Simulation summary

When hexagonal BrC6S2Sc6Ta3 [P63/mmc] (non-spin-polarized) is calculated with r2SCAN, the mean atomic volume is 14 A^3/atom.

We ran r2SCAN on ThCuAsO [P4/nmm] and found that its mean atomic volume is 17 A^3/atom.

We ran r2SCAN on rhombohedral actinium silicide (AcSi3) [R-3m] and found that its mean atomic volume is 22 A^3/atom.

We ran r2SCANh on rhombohedral Al7CuGeP8S8Zn7 [R3m] and found that its mean atomic volume is 20 A^3/atom.

Measurements on Ca3GeO (Pm-3m) find a volume of 21.14 Å³/atom (diffraction). We ran HSE06 on rhombohedral Ca3GeO [R-3m] and found that its mean atomic volume is 21 A^3/atom.

We ran r2SCAN+rVV10 on Na2LiSn3N3 [Cmc21] and found that its mean atomic volume is 17 A^3/atom.

When monoclinic Ge7O16Pb [C2] (non-spin-polarized) is calculated with HSE06, the mean atomic volume is 16 A^3/atom.

When Nb3Te2Br4 [C2/m] is calculated with r2SCAN+D4, the mean atomic volume is 26 A^3/atom.

Experimentally, Li2SiO3 (Cmc21) has a volume of 9.84 Å³/atom (diffraction). When orthorhombic lithium metasilicate [Cmc21] is calculated with HSE06, the mean atomic volume is 10 A^3/atom.

When rhombohedral Al28C20Si [R3] is calculated with r2SCAN, the mean atomic volume is 12 A^3/atom.

When rhombohedral barium metasilicate [R-3m] is calculated with r2SCAN, the mean atomic volume is 12 A^3/atom.

In the lab, PbI2 (R-3m) shows a volume of 41.84 Å³/atom (diffraction). We ran r2SCAN+rVV10 on tetragonal lead iodide [I41/amd] and found that its mean atomic volume is 43 A^3/atom.

When Hf3PbB5 [P-6m2] is calculated with r2SCAN, the mean atomic volume is 13 A^3/atom.

We ran r2SCAN on hexagonal manganese tantalum oxide (MnTa3O6) [P6322] and found that its mean atomic volume is 12 A^3/atom.

We ran r2SCAN on tetragonal cesium palladium selenide (CsPd2Se2) [I4/mmm] and found that its mean atomic volume is 26 A^3/atom.

When triclinic F2HfLa2O8Si2 [P-1] is calculated with PBE0, the mean atomic volume is 16 A^3/atom.

When tetragonal Y-Au compound YAu4 [I4/m] is calculated with r2SCAN, the mean atomic volume is 19 A^3/atom.

When monoclinic Pa-Pt-In compound PaPt2In [P21/m] is calculated with r2SCAN, the mean atomic volume is 21 A^3/atom.

When VW8In [I4/mmm] is calculated with r2SCAN, the mean atomic volume is 17 A^3/atom.

We ran r2SCAN+U on triclinic Ba4Mn4MoO28P7 [P1] and found that its mean atomic volume is 14 A^3/atom.

When orthorhombic Co2Ge4OsTe2 [Pbca] is calculated with r2SCAN, the mean atomic volume is 18 A^3/atom.

We ran r2SCAN on monoclinic niobium vanadium germanide (Nb17V16Ge15) [Cm] and found that its mean atomic volume is 16 A^3/atom.

When cubic lanthanum gallium oxide (La3GaO) [Pm-3m] is calculated with r2SCAN, the mean atomic volume is 25 A^3/atom.

We ran r2SCAN on hexagonal Zr-Ti-Ni compound ZrTiNi6 [P63/mmc] and found that its mean atomic volume is 12 A^3/atom.